Q: What does PBEsol give for Nb₁₁Ru (Immm)?
A: The atomic volume is 17 Å³ per atom.

Q: What does RPA@PBEsol give for Cu₇Fe (Fm3̄m) (remark: not the ground state; doubtful: it includes the strain energy of another functional's geometry)?
A: The heat of formation is 0.1 eV/atom.

Q: What does SCAN+rVV10 give for NbSbO5 (P4/nmm)?
A: The calculated minimum direct band gap is 2.843 eV.

Task: estimate the HSE06 result for Li₂UO₃ (C2/m).
Answer: net magnetization 0.3 μB per atom

Q: What does MS2 give for CoCl₂ (Fm3̄m) (remark: not the ground state)?
A: The calculated E_gap is 1.9 eV.
As measured, CoCl2 (R-3m) has an optical gap of 3.35 eV (single crystal, charge-transfer absorption edge).

Task: estimate the MS-PBEl result for ZrTi₂Se₆ (P3̄1m).
Answer: electronic DOS in a window of about ±0.2 eV centered on the Fermi energy 0.141 states/eV per atom

Task: estimate the MACE-MPA-0 (machine-learned potential) result for BaNaBiS3 (P21/m).
Answer: heat of formation -1.1 eV/atom

Q: What does AM05 give for Ru2PtNiAl4 (P4mm)?
A: The electronic DOS in a window of about ±0.2 eV centered on the Fermi energy is 0.445 states/eV per atom.

Task: estimate the r²SCAN result for ZrTiPd₂Si₂ (R3m).
Answer: effective mass of electrons 0.96 mₑ

Q: What does HSE06 give for MoSnS₂Te₂ (P3̄m1) (at the lattice parameters of ZrSnS₂Te₂)?
A: The calculated E_gap is 0.0 eV.

Task: estimate the r²SCAN result for Mg₄CdHgSe₆ (P1).
Answer: calculated E_gap 2.0 eV

Task: estimate the r²SCAN result for Cs₂HfF₄Br₂ (C2/m) (+3% (001) biaxial strain) (remark: doubtful: two programs disagree under PBEsol).
Answer: length of lattice vector a 14.85 Å, shortest bond length from F to its first coordination sphere 1.974 Å and longest F bond length in the first coordination shell 1.974 Å

Q: What does HSE06 give for ScLaSe3 (P21/m) (remark: without LO-TO splitting)?
A: The maximum zone-center phonon frequency (no LO-TO splitting) is 310 cm-1.

Task: estimate the SevenNet-l3i5 (machine-learned potential) result for Ca₂Au₅Al₂ (P4/mmm) (-1% (100) biaxial strain).
Answer: strain-induced change in total energy 0.776 meV per atom and avg. in-plane stress (+ = tension) -0.635 GPa

Task: estimate the Stillinger-Weber (force field) result for Hg₃Zn₂S₅ (R3m).
Answer: stiffness matrix element C44 23.13 GPa, Poisson's ratio ν_H in the Hill approximation 0.350, v_L (polycrystal) 4.297 km s⁻¹, v_t (polycrystal) 2.062 km s⁻¹ and Debye temperature from elastic constants 243.3 K

Q: What does PBEsol give for ZnIn₂GeO₆ (R3) ([0001] axis strained uniaxially by -0.8%)?
A: The atomic volume is 11 Å³ per atom.

Task: estimate the HSE06 result for NiPd₂Co (I4/mmm).
Answer: net magnetization 0.9 μB per atom

Task: estimate the HSE06 result for CoPt6Sn (P4/mmm) (+2% biaxial strain in the (001) plane).
Answer: net magnetization 0.5 μB per atom

Task: estimate the G0W0+BSE result for rhombohedral YOF.
Answer: ground-state direct-exciton binding energy 1.149 eV and index of refraction at 589 nm (excitons included) 1.887
Experimentally, YOF (orthorhombic) has a refractive index of 1.76 (at 589 nm).

Task: estimate the WC result for PtZn₇ (Fm3̄m) (+0.5% (110) biaxial strain) (remark: doubtful: the k-mesh, or the interpolation on it, may be too coarse).
Answer: strain-induced change in total energy 0.288 meV per atom and avg. in-plane stress (+ = tension) 0.703 GPa

Q: What does HSE06 give for Al4PSb3 (R3m) (remark: doubtful: it includes the strain energy of another functional's geometry)?
A: The heat of formation is -0.3 eV/atom.

Task: estimate the LAK result for Sn2Si3 (Imma) (on the lattice of Ge2Si3).
Answer: electronic DOS in a window of about ±0.2 eV centered on the Fermi energy 0.030 states/eV per atom

Task: estimate the optB86b-vdW result for MgBeZn₂S₄ (I4̄2m) (remark: doubtful: it includes the strain energy of another functional's geometry).
Answer: heat of formation -1.1 eV/atom

Q: What does r²SCAN+rVV10 give for Nb₄TiSe₈Te₂ (P3m1)?
A: The electronic DOS in a window of about ±0.4 eV centered on the Fermi energy is 0.521 states/eV per atom.

Q: What does PBEsol give for Li₂AgAuAs₄ (P1)?
A: The density ρ is 6.567 g/cc, the mean nearest-neighbour distance is 2.521 Å, the length of lattice vector a is 5.635 Å, the cell parameter along the b axis is 5.904 Å, the lattice parameter c is 5.940 Å and the avg. 1NN shell distance (As site) is 2.543 Å.

Q: What does r²SCAN give for Ti₂Nb₂C₃ (C2/m)?
A: The heat of formation is -0.9 eV/atom.

Q: What does MACE-MPA-0 (machine-learned potential) give for VAu₃ (Pm3̄m) (at the lattice parameters of VPt₃)?
A: The VRH shear modulus G is 66.30 GPa, the VRH-averaged elastic modulus E is 184.1 GPa, the stiffness matrix element C11 is 316.9 GPa, the stiffness matrix element C12 is 253.7 GPa, the stiffness matrix element C44 is 108.4 GPa and the Poisson's ratio ν_H in the Hill approximation is 0.388.

Task: estimate the r²SCAN result for Cu₁₂Ga₃Ge (Fmm2) (+1% (100) biaxial strain).
Answer: atomic volume 12 Å³ per atom

Task: estimate the PET-MAD-S 1.6 (machine-learned potential) result for KHg₂F₅ (Immm).
Answer: heat of formation -2.0 eV/atom

Task: estimate the r²SCAN result for SrCu₅Te₆ (C2/m).
Answer: electronic DOS in a window of about ±0.4 eV centered on the Fermi energy 0.388 states/eV per atom

Task: estimate the SevenNet-l3i5 (machine-learned potential) result for TaZnAl₂ (I4/mmm).
Answer: heat of formation -0.2 eV/atom

Q: What does r²SCAN give for CuNiO2 (Pmmm) (+0.5% uniaxial strain along [010])?
A: The length of lattice vector a is 2.797 Å, the cell parameter along the b axis is 2.885 Å, the lattice parameter c is 15.16 Å, the density ρ is 6.283 g/cc, the mean nearest-neighbour distance is 1.890 Å and the shortest bond length from Ni to its first coordination sphere is 1.863 Å.